First-principles data

InAl2N3 (Cm) (+1% biaxial strain in the (010) plane) was studied in PBE0@PBE, where its calculated E$_g$ (direct) equals 3.307 eV.
orthorhombic AuAsSn$_2$O$_6$ (Pmm2, #25) was studied in PBE0@PBE, where its calculated E$_g$ (direct) equals 2.368 eV.
Within PBE0@PBE, triclinic Cd$_3$Br$_4$Cl$_2$ (P-1, #2) is found to have a calculated E$_g$ (direct) of 5.000 eV.
tetragonal AlAsS$_2$Se$_2$ (P-4, #81) (-1% uniaxial strain along [110]) was studied in PBE+D3(BJ), where its calculated E$_g$ (direct) equals 1.198 eV.
GeSi3 (R3m) (-1% biaxial strain in the (0001) plane) was studied in GW (G0W0@PBE), where its calculated E$_g$ (direct) equals 1.925 eV.
monoclinic InAlN$_2$ (Cm, #8) (+0.75% biaxial strain in the (001) plane) was studied in HSE06, where its calculated E$_g$ (direct) equals 2.334 eV. Experiment gives Al0.5In0.5N (alloy, wurtzite, P63mc) an optical gap of 2.56 eV (film, sputtered on sapphire, degenerate n-type 10^20-10^21 cm-3, Burstein-Moss shifted).
trigonal Zn$_8$S$_5$Se$_3$ (P3m1, #156) (-2% biaxial strain in the (0001) plane) was studied in PBEsol, where its calculated E$_g$ (direct) equals 1.360 eV.
4H-zinc sulphide (+1.5% biaxial strain in the (0001) plane) was studied in r²SCAN, where its calculated E$_g$ (direct) equals 2.625 eV. As measured, unstrained ZnS (4H, P63mc) has a band gap of 3.85 eV.
Within PBE, trigonal ZrSiC$_2$ (P3m1, #156) is found to have a calculated E$_g$ (direct) of 0.920 eV.
Within r2SCAN+D3(BJ)-ATM, orthorhombic HfTiO$_4$ (hafnium titanate) (Pmc2$_1$, #26) (+1.5% biaxial strain in the (100) plane, other dimensions held) is found to have a calculated E$_g$ (direct) of 3.327 eV.
In5P3As2 (Cm) (-1% uniaxial strain along [001]) was studied in r²SCAN, where its calculated E$_g$ (direct) equals 0.622 eV. When In5P3As2 (alloy, F-43m) is measured, the band gap is 0.93 eV (film, 4 K, photoluminescence).
Within HSE06, rhombohedral ZnCdSSe (R3m, #160) is found to have a calculated E$_g$ (direct) of 1.699 eV. As measured, Cd0.5Zn0.5S0.5Se0.5 (wurtzite, P63mc) has a band gap of 2.45 eV (film, 300 K, optical transmission).